NaNb2O4 (space group Pmm2, no. 25) was studied in DFT-r2SCAN, where its density equals 5.08 g/cm³, its cohesive energy equals 6.17 eV/atom and its states at Fermi level equals 0.26 per eV per atom. Within DFT-PBE, YNi2 (space group Fd-3m) is found to have a shear modulus of 47.3 GPa and a Young's modulus of 125 GPa. IrGa3 (space group P42/mnm) was studied in DFT-r2SCAN, where its density equals 9.49 g/cm³, its energy above competing phases equals 31 meV/atom and its cohesive energy equals 4.29 eV/atom. Measurements on SbF3 (Ama2) find a volume of 16.76 Å³/atom (diffraction). SbF3 (space group R-3, no. 148) was studied in r2SCAN+D4, where its volume equals 16.9 Å³ per atom. Within r2SCAN+U, CrRhSbO6 (space group P42nm, no. 102) is found to have a density of 6.46 g/cm³ and an energy above competing phases of 24 meV/atom. Within DFT-r2SCAN, UMo4Ir15 (space group R-3m, no. 166) is found to have an energy of formation of -0.39 eV per atom. UNiSn (space group F-43m, no. 216) was studied in DFT-r2SCAN, where its density equals 10.50 g/cm³, its energy above competing phases equals -22 meV/atom, its cohesive energy equals 4.83 eV/atom and its states at Fermi level equals 0.17 per eV per atom. When K4Mn3F12 (I41/amd) is measured, the volume is 14.97 Å³/atom (diffraction). K4Mn3F12 (space group P2/m, no. 10) was studied in r2SCAN+U, where its volume equals 14.7 Å³ per atom. Within r2SCAN+U, Na4FeO2F3 (space group C2/m, no. 12) is found to have a density of 3.44 g/cm³ and an energy above competing phases of 43 meV/atom. La2Ir3Si5 (space group Ibam, no. 72) was studied in DFT-r2SCAN, where its net moment equals 0.00 μB per atom. BaFeSi2O6 (space group I4/mmm, no. 139) was studied in r2SCAN+rVV10, where its net moment equals 0.00 μB per atom. RbNi3O6 (space group P63/mcm, no. 193) was studied in r2SCAN+rVV10, where its net moment equals 0.00 μB per atom.